Simulation summary

Within GFN1-xTB (tight binding), GeN4Si2 [P2_1/m, No. 11] ([100]–[010] shear strain: +1.2%) is found to have an effective mass of electrons of 0.96 m₀. intermetallic Fe6PtCo [P4/mmm, No. 123] ((110)-plane biaxial strain: +3%) was studied in DFT (LDA), where its magnetic moment per atom equals 2.19 Bohr magnetons per atom. BGaN3Y [P3m1, No. 156] was studied in r2SCAN+SOC (remark: doubtful: it includes the strain energy of another functional's geometry), where its E_f equals -0.48 eV atom⁻¹. In experiments on Mg0.5Zn0.5O (alloy), the band gap is 4.5 eV (film). MgZnO2 (magnesium zinc oxide) [R3m, No. 160] ((0001)-plane biaxial strain: +2.4%) was studied in PBEsol+D3(BJ), where its calculated energy gap equals 1.59 eV. TmErCo12P7 (thulium erbium cobalt phosphide) [P-6, No. 174] was studied in DFT-PBE, where its unit-cell edge length a equals 8.984 Å and its length of lattice vector c equals 3.567 Å. Within GFN1-xTB (tight binding), NbW2HfSe8 (niobium tungsten hafnium selenide) [Pmm2, No. 25] (remark: doubtful: it relaxed to a cell whose proportions differ from the given one's by over 8%) is found to have a calculated energy gap of 0.00 eV. Within DFT-PBEsol, Au2Ga2SeTe3 [Pmm2, No. 25] (pressurized to 4.5 GPa) is found to have a V/N of 21.6 Å3/atom. When NaNbO3 (rhombic, Pbcm) is measured, the formation enthalpy is -1325 kJ/mol (298 K). Within DFT-r2SCAN, sodium niobate [R3m, No. 160] is found to have an E_f of -2.78 eV atom⁻¹. In experiments on Sb2SeTe2 (alloy, R-3m), the band gap is 0.42 eV (98 K, FTIR). Sb2SeTe2 [R3m, No. 160] was studied in GW (G0W0 from PBE), where its calculated lowest direct band-gap energy E_dir equals 0.240 eV. Within DFT-r2SCAN, a 2D slab of bismuth(III) selenide is found to have an electron affinity χ of 5.07 eV. Within DFT-HSE06, MnRu2Al [I4/mmm] is found to have a highest spin magnetic moment among all atomic sites of 3.506 μB. Within DFT-HSE06, TiWSe5 (titanium tungsten selenide) [Pmn2_1, No. 31] (pressurized to 2.5 GPa) is found to have a calculated lowest direct band-gap energy E_dir of 1.241 eV. Measurements on unstrained TaCo3 (R-3m) find a volume of 12.21 Å³/atom (diffraction). TaCo3 [R-3m] (+1.5% uniaxial strain along [0001]) was studied in DFT-PBEsol, where its V/N equals 11.6 Å3/atom. Within DFT-PBEsol, AuCu3-type In3Sc (-1.5% biaxial strain in (111), no Poisson relaxation) (remark: doubtful) is found to have a density of states within about 0.2 eV of the Fermi energy of 0.503 states/eV per atom and a Fermi velocity averaged over the Fermi surface of 5.717 10⁵ m/s. Bi3SbSe6 [R3m, No. 160] was studied in PBE+D3(BJ), where its V/N equals 27.7 Å3/atom. YAlN2 (yttrium aluminum nitride) [P-4m2, No. 115] was studied in DFT-PBEsol, where its calculated density equals 4.309 g/cc, its ⟨dNN⟩ equals 2.025 Å, its unit-cell edge length a equals 3.405 Å, its length of lattice vector c equals 4.783 Å and its mean distance between the aluminum site and the 4 closest atoms equals 1.962 Å.